Calculated properties

| compound | space group | measured | theory | V/N [Å^3/atom] |
|---|---|---|---|---|
| CaAu₆Si₂ | P4/mmm | - | r2SCAN | 18 |
| Hg₄ZnSe₅ | R3m | - | HSE06+D3 | 27 |
| SrMg₂Al₂N₄ | Cm | - | r2SCANh | 12 |
| MgGaTi(PO₄)₃ | R3c | - | r2SCAN+U | 12 |
| Y₄Ga₃Ge | Pmm2 | - | r2SCAN | 24 |
| BaCoF₆ | R-3m | - | r2SCAN+U | 14 |
| CaPtSi₃ | I4mm | - | r2SCAN | 18 |
| YCoGe₂ | Cmcm | - | r2SCAN | 18 |
| perovskite TbGaO₃ | - | - | r2SCAN+U | 11 |
| NiTi2O5 | Cmcm | - | r2SCAN | 11 |
| potassium thioantimonate | I-43m | K3SbS4 (Cmc21): volume = 29.12 Å³/atom (diffraction) | r2SCAN+rVV10 | 28 |
| AGGS | I-4 | - | r2SCAN | 23 |
| CaGa | Cmcm | - | optB86b-vdW | 25 |
| ZnGaSnSb₃ | C222₁ | - | r2SCAN+rVV10 | 30 |
| BaAl₂O(BO₃)₂ | R32 | - | HSE06 | 15 |
| Ga₂BiP | I-42d | - | r2SCAN | 25 |
| kyawthuite (bismuth antimonate) | - | volume = 12.86 Å³/atom (293 K, diffraction) | r2SCAN | 13 |
| YNi5B2 | Immm | - | r2SCAN | 11 |
| Ca₄Hf₄O₁₁ | Pm | - | r2SCAN | 13 |
| HfTa₂C₃ | Immm | - | r2SCAN | 12 |
| Mg₄TeSe₃ | Pmn2₁ | - | r2SCAN+rVV10 | 28 |
| CsPd₂O₃ | R-3m | - | HSE06 | 19 |
| MgZnTi2O6 | R3 | - | r2SCAN | 10 |
| Sc₂CuGa₈ | P4/mmm | - | r2SCAN | 17 |